DFT results

Crystal	Symmetry	measured	Theory	Calculated bandgap energy [eV]
Li2Ti6O13	C2/m	band gap 3.52 eV (powder)	HSE06	4.63